DFT results

[DFT-r2SCAN] GdC2 [I4/mmm] (remark: not the ground state): calculated band gap = 0.00 eV
[DFT-PBEsol] NaLiTa2O6 [R3]: calculated band gap = 3.30 eV
[DFT-PBE] PtCuAl [Imm2]: calculated band gap = 0.00 eV
[RPBE] TaVO5 [P2/m], at 10 GPa: calculated band gap = 0.54 eV
[DFT-PBE] IrCo [Pm], -1% biaxial strain in the (010) plane: calculated band gap = 0.00 eV
[DFT-HSE06] Ti3Bi [P63/mmc]: calculated band gap = 0.00 eV [measured: Ti3Bi (phase not stated): band gap 0 eV (a metal, no gap)]
[WC] BaHgO2 [R-3m]: calculated band gap = 2.49 eV
[GW (G₀W₀@PBE)] NaBiF6 [Fm-3m], on the lattice of NaSbF6: calculated band gap = 7.05 eV
[HSE06@PBE] antipolar orthorhombic ZrO2: calculated band gap = 5.54 eV [measured: ZrO2 (P21/c): band gap 5.5 eV]
[DFT (LDA)] MgZnNI [R3m], at 16 GPa: calculated band gap = 0.00 eV
[HSE06@PBE] natrite (Na2CO3), +3% uniaxial strain along [001]: calculated band gap = 5.76 eV
[GW (G₀W₀@LDA)] zinc-blende GaP [F-43m]: calculated band gap = 2.28 eV [measured: band gap 2.25 eV (p-type)]
[DFT (LDA)] Zr4AgCu [C2/m], +0.75% uniaxial strain along [010]: calculated band gap = 0.00 eV
[DFT-PBEsol] PdNb2Te6, ultrathin sheet, -1.5% biaxial strain in its plane: calculated band gap = 0.00 eV
[GW (G₀W₀@PBE)] MgZnO2 [P-4m2], +2.4% biaxial strain in the (001) plane: calculated band gap = 3.51 eV [measured: Mg0.5Zn0.5O (alloy): band gap 4.5 eV (film)]
[PBE+SOC] ordered Ge0.5SiSn0.5C [Imm2], +1.5% biaxial strain in the (010) plane: calculated band gap = 0.00 eV